Simulation summary

formula; symmetry; theory; result; measured
CaNiSi3; I4mm; DFT (r2SCAN); "interband imaginary permittivity ε″ at 0.5 eV 64; interband imaginary permittivity ε″ at 0.75 eV 42; interband imaginary permittivity ε″ at 1 eV 40; interband imaginary permittivity ε″ at 1.25 eV 26; interband imaginary permittivity ε″ at 1.5 eV 17; interband imaginary permittivity ε″ at 2 eV 16"; -
SrCa2YAu4; R-3m; DFT (r2SCAN); mean atomic volume 24.3 Å^3/atom; -
Nd2Cu2O5; Pbam; DFT (r2SCAN); site-averaged Cu spin moment (incl. induced contributions) 0.70 μB; -
BaGdAuS3; Cmcm; r2SCAN shifted to the HSE06 gap; "static index of refraction (electronic only) 2.55; ε∞ 6.50; n at 589 nm 2.74; long-wavelength refractive-index anisotropy 0.077; birefringence (λ = 589 nm) 0.098; photon energy hν at the 1 per micron onset of direct absorption 2.76 eV"; -
Ba6La2Fe4O15; Cc; r2SCAN+U; enthalpy of formation -2.73 eV/atom; -
Rb3FeS3; P2_1/c; r2SCAN+rVV10; "Rb 4p orbital occupancy per atom 6.0; band center ε_4p − E_VBM of occupied Rb states -10.68 eV; Fe 3d orbital occupancy per atom 6.2; band center ε_3d − E_VBM of occupied Fe states -3.54 eV; S 3p orbital occupancy per atom 5.1; band center ε_3p − E_VBM of occupied S states -1.59 eV"; -
C10H13Cl2NO4; P-1; r2SCAN+rVV10 shifted to the HSE06 gap; "refractive index n at 36° from [100] (λ = 589 nm) 1.63; refractive index at 18° from [001] at a wavelength of 589 nm 1.83; refractive index n at 25° from [010] (λ = 589 nm) 2.24"; -
RbCdSbI6; P312; r2SCAN+rVV10; mean atomic volume 44.6 Å^3/atom; -
CaNi5B2; Immm; DFT (r2SCAN); bulk modulus 164 GPa; -
lead selenide; P6_3mc; HSE06+SOC; "mh* in the heaviest direction 0.077 m0; valence-band density-of-states effective mass 0.18 m0; effective valence band density of states (300 K) 1.9e+18 per cm³"; PbSe (halite, Fm-3m): hole mass 0.34 m_e
C18H14N2O4Zn; C2/c; r2SCAN+rVV10; "N 2p orbital occupancy per atom 3.7; band center ε_2p − E_VBM of occupied N states -4.63 eV; H 1s orbital occupancy per atom 0.7; band center ε_1s − E_VBM of occupied H states -5.65 eV; Zn 3d orbital occupancy per atom 9.9; band center ε_3d − E_VBM of occupied Zn states -4.32 eV"; -
Sr2In3Ge; Pmm2; DFT (r2SCAN); "Ge 4p orbital occupancy per atom 3.3; DOS-weighted average of E − EF over occupied Ge 4p states -2.55 eV"; -
Sc2HfNi4Si4; Immm; DFT (r2SCAN); "real part ε1 of the complex permittivity for 633 nm light 4.7; imaginary part of the dielectric function at 633 nm 19"; -
Mg(HF)2(AsF6)2; P-1; hybrid DFT (HSE06); calculated band-gap energy 7.96 eV; -
KPdSn; C2/m; DFT (r2SCAN); "partial DOS of Pd 4d states at EF per eV and Pd atom 0.15; partial DOS of Sn 5s states at EF per eV and Sn atom 0.014; partial DOS of Sn 5p states at EF per eV and Sn atom 0.44"; -
Ce2H2BrCl3; P3m1; r2SCAN+rVV10; magnetic polarization J 0.13 T; -
Sc3Pd4Ge2Si2; Immm; DFT (r2SCAN); "Ge quadrupolar coupling magnitude 47.7 MHz; highest zero-field quadrupole resonance frequency of the Ge nuclei 7.94 MHz; main component Vzz of the EFG tensor at Si 2.31 ×10²¹ V/m²; electric field gradient asymmetry η at the silicon nucleus 0.58"; -
LiUO2(BO3); P2_1/c; DFT (r2SCAN); "electron density-of-states effective mass 22 m0; conduction band effective density of states Nc at 300 K 2.6e+21 per cm³; energy separation to the next conduction band 0.00 eV; effective mass of holes 1.3 m0; valence-band density-of-states effective mass 3.9 m0; effective valence band density of states (300 K) 2e+20 per cm³"; -
ScZr2Al3; Imma; DFT (r2SCAN); "nearest-neighbour Zr–Al distance 2.97 angstrom; nearest-neighbour Sc–Al distance 3.00 angstrom"; -
Na2CeNpSe4; P2/m; r2SCAN+rVV10; "nearest-neighbour Np–Se distance 2.94 angstrom; nearest-neighbour Ce–Se distance 2.97 angstrom; nearest-neighbour Na–Se distance 3.03 angstrom"; -
Er3SiO4(SeO3)2F; Pnna; DFT (r2SCAN); mean atomic volume 13.4 Å^3/atom; -
Sr2MgMoO6; Fm-3m; hybrid DFT (HSE06); "calculated minimum direct band gap 3.48 eV; calculated Eg (with SOC) 3.40 eV"; Sr2MgMoO6 (I4/m): band gap 2.7 eV (powder, diffuse reflectance)
C2H10CeCl3O3; P-1; r2SCAN+rVV10; "elastic modulus c44 11.6 GPa; elastic modulus c55 3.1 GPa; elastic modulus c66 11.2 GPa; elastic modulus c14 1.3 GPa; elastic modulus c15 -3.5 GPa; elastic modulus c16 2.7 GPa"; -
PtF4; P2/c; r2SCAN+rVV10; enthalpy of formation -1.39 eV/atom; PtF4 (Fdd2): formation enthalpy -681.2 kJ/mol (at 298 K, by solution calorimetry)